Simulation summary

Within DFT (PBE), AlGaAs2 [Pmn21] is found to have a bulk elastic modulus of 63 GPa.
Within SevenNet-l3i5 (machine-learned potential), delafossite AgCrO2 [R-3m] is found to have a volume of 13 Å3/atom. When AgCrO2 (R-3m) is measured, the volume is 11.90 Å³/atom (diffraction).
wurtzite zinc(II) sulfide [P63mc, no. 186] was studied in PBE+D3, where its bulk elastic modulus equals 79 GPa. Measurements on it find a bulk modulus of 76 GPa (single crystal).
Within DFT (PBEsol), CdSnO3 (cadmium metastannate) [C2/m, no. 12] (ε_biax = -3.6% in the (001) plane) is found to have a ΔE vs. the undeformed cell of 12.88 meV atom⁻¹ and a mean in-plane stress (negative in compression) of -3.553 GPa.